Ta2TiMoS8 [Pmm2] by r2SCAN+D3(BJ) → average volume per atom 19 Å^3/atom
Ni₃Mn₃AsP₂ [P6̄] by DFT (LDA) (remark: doubtful: it includes the strain energy of another functional's geometry) → E_f -0.5 eV/atom
monoclinic CoGe [C2/m], +2.4% biaxial strain in the (001) plane by DFT (LDA) → average volume per atom 13 Å^3/atom
VSeTe, sheet, on the lattice of MoSeTe by MACE-MPA-0 (machine-learned potential) → frequency of the lowest Γ-point optical mode (negative values denote imaginary frequencies) 95.61 cm^-1
Co2AlGa [Fm-3m] by DFT (r2SCAN) → elastic modulus C44 147.8 GPa, isotropic Poisson ratio (VRH) 0.272, longitudinal acoustic velocity (polycrystalline average) 6.650 km/s, transverse acoustic velocity vT in polycrystalline form 3.724 km/s, elastic-constant Debye temperature TD 549.0 K
ordered Ba₀.₅Ca₀.₅GaBi [P2/m], +1.2% uniaxial strain along [100] by DFT-PBEsol → unit cell dimension a 4.599 Å, cell length b 4.440 Å, c lattice constant 8.986 Å, crystallographic density Dx 6.654 g/cc, average nearest-neighbour interatomic distance 2.883 Å, min. Ba–1NN distance 3.667 Å
InAl3As4 [Amm2] by DFT-PBEsol → average volume per atom 24 Å^3/atom
ordered Hg₀.₂₅Zn₀.₇₅Se₀.₅Te₀.₅ [Pmm2], +1.5% uniaxial strain along [100] by DFT (r2SCAN) → frequency of the lowest Γ-point optical mode (negative values denote imaginary frequencies) 23.34 cm^-1
Ta2O5 [Cmmm], +1% biaxial strain in the (001) plane by DFT-PBEsol (remark: without LO-TO splitting) → highest-frequency Γ mode without LO–TO splitting 811 cm^-1
Ni₃Ir₃GeSi₂ [P6̄] by DFT-PBE → density of states N(E) averaged over approximately EF ± 0.2 eV 0.561 states/eV per atom
TaCrSe₄ [Cmmm] by DFT-PBEsol → computed bandgap energy 0.0 eV
rock-salt CsCl [Fm3̄m] by DFT (r2SCAN) → computed lowest direct band-gap energy E_dir 5.489 eV; vs observed: CsCl (Pm-3m): band gap 8.3 eV
Cu2ZnSnS4 [Pmn21] by DFT-PBE → E_f -0.4 eV/atom; vs observed: Cu2ZnSnS4 (I-4): formation enthalpy -468 kJ/mol (at 298 K, by reaction calorimetry from simple sulphides)
layered perovskite RuSr₂O₄, -2% uniaxial strain along [100] by DFT-PBE → c lattice constant 12.96 Å, crystallographic density Dx 5.845 g/cc, average nearest-neighbour interatomic distance 2.127 Å, min. Sr–1NN distance 2.459 Å, maximum first-shell bond length around strontium 2.743 Å, average lateral strain 0.663 %; vs observed: unstrained RuSr2O4 (K2NiF4 type, I4/mmm): density 5.911 g/cm³; unstrained RuSr2O4 (body-centred tetragonal K2NiF4 type, I4/mmm): a = 3.87, c = 12.743 Å (powder, 300 K, x-ray diffraction)
MnCuS₂ [R3̄m] by MACE-MPA-0 (machine-learned potential) → E_f -0.4 eV/atom
Cu₂NiPt [R3m] by MACE-MPA-0 (machine-learned potential) → frequency of the lowest Γ-point optical mode (negative values denote imaginary frequencies) 67.39 cm^-1
PtCdS2 [P4/mmm] by DFT-PBE → frequency of the lowest Γ-point optical mode (negative values denote imaginary frequencies) 51.80 cm^-1
RuW [P6̄m2] by DFT-PBEsol → E_f 0.1 eV/atom
Heusler MnRh2Sn [Fm-3m] by DFT-PBEsol → density of states N(E) averaged over approximately EF ± 0.2 eV 0.497 states/eV per atom, ⟨vF⟩ 4.158 10⁵ m/s, spin polarization around the Fermi energy 5.68 %, maximum atom-resolved spin moment 3.727 μ_B
Ir₂Ag₃LiO₆ [C2/m], -3% uniaxial strain along [010] by DFT-PBE → density of states N(E) averaged over approximately EF ± 0.4 eV 0.477 states/eV per atom, spin polarization around the Fermi energy -40.33 %, maximum atom-resolved spin moment 0.622 μ_B, energy relative to the unstrained structure 3.382 meV/atom, uniaxial stress (tension positive) -2.559 GPa
Al₂GaSb₃ [I4̄m2], -0.5% uniaxial strain along [001] by DFT-PBE → average volume per atom 30 Å^3/atom
MnLaAsO [P4/nmm], at 4 GPa by DFT (r2SCAN) → computed lowest direct band-gap energy E_dir 0.979 eV; vs observed: MnLaAsO (P4/nmm) at ambient pressure: band gap 1.0 eV (approximate)
V5Fe4Zn3O16 [P-4m2] by PBE+U → computed gap between occupied and unoccupied bands at the sampled k-points (may overestimate the band gap, reported as 0 below 0.1 eV) 0.31 eV
Nb₂SrC₂ [P2/m], +2% biaxial strain in the (010) plane, other dimensions held by SevenNet-l3i5 (machine-learned potential) → energy relative to the unstrained structure 11.32 meV/atom, average of the two in-plane principal stresses (tension taken as positive) 4.762 GPa
Mg3GeO4 [Cm] by rev-vdW-DF2 → average volume per atom 11 Å^3/atom
CoNiSi4 [I41/amd], +1.6% uniaxial strain along [110] by DFT-PBE → density of states N(E) averaged over approximately EF ± 0.4 eV 0.205 states/eV per atom, energy relative to the unstrained structure 2.224 meV/atom, uniaxial stress (tension positive) 3.492 GPa
SnGe₂Se₃ [Cm] by DFT-PBEsol → crystallographic density Dx 5.923 g/cc, average nearest-neighbour interatomic distance 2.684 Å, unit cell dimension a 13.35 Å, cell length b 4.016 Å, c lattice constant 5.762 Å, β (conventional cell) 114.6 deg
TaWCN [P31m] by DFT-PBEsol → E_f -0.7 eV/atom
AsI₃ [R3̄] by r2SCAN+D3(BJ) → electron effective mass 0.69 m₀
YOCl, sheet by DFT (r2SCAN) → electron affinity 1.9 eV
ZrTi₂WN₄ [P2/m], on the lattice of CrTi2ZrN4 by DFT-PBE → density of states N(E) averaged over approximately EF ± 0.2 eV 0.398 states/eV per atom
CuBaO₂ [Pmma] by hybrid DFT (HSE06) → magnetic moment per atom 0.2 μ_B/atom